Calculated properties

monoclinic ordered Na1.5Rb0.5AgBi (Pm) by revPBE0 -> calculated band gap 1.30 eV
triclinic ordered KSbS0.5TeSe0.5 (P1) by r2SCAN -> calculated band gap 1.25 eV
tetragonal gadolinium tin nitride GdSnN (P4/nmm), 0.5 GPa by HSE06 -> calculated band gap 0.00 eV
Li2HgSe2 (I4/mmm) by r2SCAN -> calculated band gap 0.77 eV
monoclinic Ag2 Cd1 Ge1 Se2 Te2 (C2), (100)-plane biaxial strain: +1.5% by GW (G0W0@r2SCAN) -> calculated band gap 0.56 eV
triclinic Br3 I3 In1 Na2 Sb1 (P1) by DSH -> calculated band gap 2.52 eV
orthorhombic ordered ZnSe0.25Te0.75 (Cmmm) by PBEsol -> calculated band gap 0.00 eV
monoclinic ordered CsCuTe0.75Se0.25 (Cm), -1.5% [100] uniaxial strain by evGW@r2SCAN -> calculated band gap 2.39 eV
trigonal ordered Zn0.5Hg0.5Se0.25Te0.75 (P3m1), biaxially strained by -2.4% in the (10-10) plane, cell otherwise fixed by HSE06 -> calculated band gap 0.41 eV
orthorhombic indium gallium antimonide InGa5Sb6 (Pmm2) by HSE06 -> calculated band gap 0.59 eV
rhombohedral thallium(I) nitrate (R3m), in the KNO3 lattice by PBEsol -> calculated band gap 2.76 eV
trigonal Se3 Sn1 Te1 Zr1 (P3m1), in the ZrPtSe3Te lattice by HISS -> calculated band gap 0.00 eV
δ-gallium selenide (P6_3mc), +2% [11-20] uniaxial strain by RS-DDH -> calculated band gap 1.69 eV; vs measured: GaSe (P63mc): band gap 3.5 eV (film, 1 layer, 77 K, scanning tunnelling spectroscopy)
hexagonal intermetallic Ti3Ru5 (P-6m2), in the Mo3Ru5 lattice by PBEsol -> calculated band gap 0.00 eV
tetragonal intermetallic HfNbRuZn (I4/mmm), sheared by +3.38% between the [001] and [110] axes by PBEsol -> calculated band gap 0.00 eV
Ag4Cl3Br (I-42m), +0.75% uniaxial strain along [001] by r2SCAN-L -> calculated band gap 1.43 eV
orthorhombic bismuth tungstate (Aea2), 8 GPa by HSE06 -> calculated band gap 2.77 eV
triclinic ordered GaSe0.75S1.25 (P1), (001)-plane biaxial strain: +2.4% by r2SCAN -> calculated band gap 1.22 eV
tetragonal Ca1 Cl2 I2 Rb2 (I4/mmm), (001)-plane biaxial strain: +1% by HSE06 -> calculated band gap 5.14 eV
monoclinic magnesium thorium bromide MgThBr6 (C2/m) by r2SCAN+rVV10 -> calculated band gap 3.98 eV
rhombohedral ordered Cd0.5Hg0.5Se0.5Te0.5 (R3m), (0001)-plane biaxial strain: +2% by HSE12 -> calculated band gap 0.48 eV
NaLiCu2Br4 (I222) by MS2 -> calculated band gap 2.40 eV
tetragonal As1 Ba2 F2 Sb1 Zn2 (P4mm), -1% [100] uniaxial strain by r2SCAN+rVV10 (remark: doubtful: the gap is so narrow that the bands may be crossed or inverted) -> calculated band gap 0.10 eV
tetragonal Ge1 Si3 W1 Zr1 (P4mm) by PBEsol -> calculated band gap 0.00 eV
tetragonal strontium palladium arsenide SrPdAs (I4_1md) by HSE06 -> calculated band gap 0.00 eV
trigonal ordered InP0.25Sb0.75 (P3m1), in the In4AsSb3 lattice by HSE06 -> calculated band gap 0.00 eV
antiperovskite Ca3SnO, biaxially strained by +1.5% in the (111) plane, cell otherwise fixed by vdW-DF2 -> calculated band gap 0.00 eV
ZrSe (Pnma), on the lattice of TiSe by HSE06 -> calculated band gap 0.00 eV
trigonal As5 P3 (P3m1) by HSE06+D3(BJ) -> calculated band gap 0.00 eV
β-lead(II) oxide (Pbcm) by HSE06 -> calculated band gap 2.85 eV; vs measured: band gap 2.8 eV (massicot)
anhydrite (CaSO4) (Cmcm) by HSE06 -> calculated band gap 8.09 eV
tetragonal lanthanum platinum silicide LaPtSi (I4_1md), (001)-plane biaxial strain: -1% by HSE06 -> calculated band gap 0.00 eV; vs measured: unstrained LaPtSi (tI12, I41md): band gap 0 eV (a metal, no gap)